Compound  Symmetry  Functional  Bulk modulus K [GPa]  experiment
GaF3  Cmcm  DFT (r2SCAN)  48  GaF3 (R-3c): bulk modulus 28 GPa (powder, angle-dispersive X-ray diffraction up to 10 GPa)
NaZnIn2P3O12  C2/c  DFT (r2SCAN)  91  -
HgPt8  P-3m1  DFT (r2SCAN)  244  -
CsHf2Sb2N  P4/mmm  DFT (r2SCAN)  44  -
VGaSi22O48  C2  DFT (r2SCAN)  36  -
Nb2Ta3Ti2S2  I4/mmm  DFT (r2SCAN)  77  -
La4TlKO4Te3  C2/m  DFT (r2SCAN)  40  -
LaPd3Si  Imma  DFT (r2SCAN)  111  -